DFT results

* Rb₂AgVS₄ (Fddd), after r2SCAN+rVV10 structural relaxation: G0W0 from HSE06 computed band gap 2.93 eV
* tetragonal CsAuCl3 perovskite (I4/mmm), on the r2SCAN+rVV10 structure: DD-RSH-CAM with spin-orbit coupling computed band gap 1.19 eV
* BaAl4Se7 (Pc): HSE06+D3 computed band gap 3.32 eV
* NbI₅ (niobium(V) iodide) (P1̄), after r2SCAN+rVV10 structural relaxation: r2SCAN with its own U and V computed band gap 1.21 eV [expt.: NbI5 (phase not stated): band gap = 1.0 eV]
* monoclinic GaTe (C2/m), on the r2SCAN+rVV10 structure: HSE06 with spin-orbit coupling computed band gap 1.62 eV [expt.: band gap = 1.8 eV (layered, 0 K)]
* Pb3Bi(PO4)3 (Cc), on the r2SCAN structure: DFT-HSE06 computed band gap 5.08 eV
* PbFe12O19 (P63/mmc): r2SCAN+D4 computed band gap 0.94 eV [expt.: band gap = 2.3 eV]
* CsYHgSe3 (Cmcm), on the r2SCAN+rVV10 structure: PBEsol with its own U and V computed band gap 1.38 eV [expt.: band gap = 2.54 eV (single crystal, (001) face, single-crystal optical absorption)]
* zinc-blende indium monoantimonide (F4̄3m), after r2SCAN+rVV10 structural relaxation: DD-RSH-CAM (remark: without spin–orbit coupling, which may invert its bands) computed band gap 0.40 eV [expt.: band gap = 0.17 eV (zincblende, 300 K)]
* Ba₄Ga₄SnSe₁₂ (P4̄2₁c): HSE06, corrected for spin-orbit coupling computed band gap 2.28 eV [expt.: band gap = 2.16 eV (tetragonal)]
* SbTeI (C2/m), on the r2SCAN+rVV10 structure: r2SCANh computed band gap 1.31 eV [expt.: SbTeI (phase not stated): optical gap = 1.25 eV (along c, light polarised E parallel to c)]
* rock-salt silver monochloride (Fm3̄m), geometry optimized with r2SCAN: GLLB-SC computed band gap 2.39 eV [expt.: band gap = 3.0 eV]
* NdFeO₃ (neodymium ferrite) (Pnma), structure optimized with r2SCAN+U: B3LYP (remark: 4f levels left out) computed band gap 3.55 eV [expt.: optical gap = 2.06 eV (orthorhombic)]
* scheelite-type barium tungsten oxide, geometry optimized with r2SCAN: an optimally tuned hybrid with spin-orbit coupling computed band gap 7.36 eV
* rock-salt chromium(III) nitride, geometry optimized with r2SCAN: HLE17 computed band gap 0.35 eV
* B1 lutetium(III) nitride: DFT-HSE06 computed band gap 0.89 eV [expt.: band gap = 1.55 eV (rock-salt)]
* hexagonal yttrium monoaluminate: HSE06+D3 computed band gap 5.52 eV
* LaCuOS (P4/nmm), on the r2SCAN structure: r2SCANh computed band gap 2.70 eV [expt.: band gap = 3.1 eV (298 K)]
* rhombohedral tetraboron carbide, geometry optimized with r2SCAN: evGW0 computed band gap 2.79 eV [expt.: band gap = 2.09 eV (optical measurements)]
* cyanospinel potassium cadmium cyanide: DFT-PBEsol computed band gap 5.96 eV
* CdI2-type germanium(II) iodide, after r2SCAN+rVV10 structural relaxation: GLLB-SC computed band gap 3.06 eV [expt.: band gap = 2.59 eV (optical measurement)]
* CuP2 (P21/c), on the r2SCAN structure: LC-ωPBE computed band gap 6.05 eV [expt.: band gap = 1.51 eV (optical absorption edge at room temperature)]
* Cu3SbSe3 (Pnma), on the r2SCAN structure: an optimally tuned hybrid with spin-orbit coupling computed band gap 1.33 eV [expt.: band gap = 0.95 eV (powder, 295 K, optical absorption edge)]
* KAsSe2 (Cc): DFT-PBEsol computed band gap 1.46 eV